DFT results

Compound  Space group  Functional  Electronic part of the relative permittivity at the r²SCAN level  observed
bismuth aluminum oxide (BiAlO3)  R-3  r2SCAN  3.80  -
lead zirconium titanium oxide (Pb4ZrTiO12)  Cmmm  r2SCAN  6.06  -
yttrium orthoaluminate perovskite  -  r2SCAN  3.84  electronic permittivity = 3.677 (orthorhombic distorted perovskite (Pbnm), single crystal, along a, 300 K, spectroscopic ellipsometry)
β-NaFeO2-type lithium gallium sulfide  -  r2SCAN  4.54  -
NbXeF7  P21/c  r2SCAN  2.38  -
K2ZnH4 (potassium tetrahydridozincate)  Pnma  r2SCAN  2.89  -
magnesium zirconium sulfide (MgZrS3)  C2/m  r2SCAN  6.95  -
Ga3VO7  R3m  r2SCAN  3.88  -
barium lutetium hafnium sulfide (BaLu2Hf4S12)  Cmcm  r2SCAN  5.94  -
indium aluminum antimonide (InAl2Sb3)  Cmc21  r2SCAN  10.98  -
thallium titanium oxide (Tl2TiO3)  Pnma  r2SCAN  5.12  -
thallium titanium sulfide (Tl4TiS4)  P-43m  r2SCAN  8.11  -
As2Te3  P21/c  r2SCAN  14.93  -
CdTi4(AsO4)6  P-1  r2SCAN  3.88  -
Ba2CaO2I2  I4/mmm  r2SCAN  3.89  -
Na3BO3 (trisodium borate)  P21/c  r2SCAN  2.34  -
SrGeO3 (strontium germanate)  Pm-3m  r2SCAN  4.30  -
LiAcMo6Se6S2  P1  r2SCAN  12.10  -
LaSi2N3Cl2  R32  r2SCAN  4.02  -
Zn3OF4  Cmcm  r2SCAN  2.65  -
LaTaO4 (lanthanum tantalate)  P21  r2SCAN  4.71  LaTaO4 (monoclinic P21/c): electronic permittivity = 4.63 (ceramic, 300 K, infrared reflectivity fit)
LiAlSi2C3  P63/mmc  r2SCAN  6.64  -
Li2Sr3CaY2Mg10N12  C2/m  r2SCAN  5.50  -
LiAgAu2Ti2O6  Cmcm  r2SCAN  8.18  -
magnesium mercury beryllium telluride (Mg3HgBe4Te8)  P-4  r2SCAN  6.80  -
Mg2Ga2Se5  P-3m1  r2SCAN  6.26  -
mercury beryllium selenide (HgBeSe2)  I-42d  r2SCAN  7.86  -
ZnSc3InGa4TiO15  P21  r2SCAN  4.41  -
Mg2Cd3TeS4  I-4m2  r2SCAN  5.18  -
AcNbO4  I41/a  r2SCAN  4.02  -
magnesium cadmium zinc selenide (MgCd2ZnSe4)  I-4  r2SCAN  5.78  -
SiNF  P-3m1  r2SCAN  2.80  -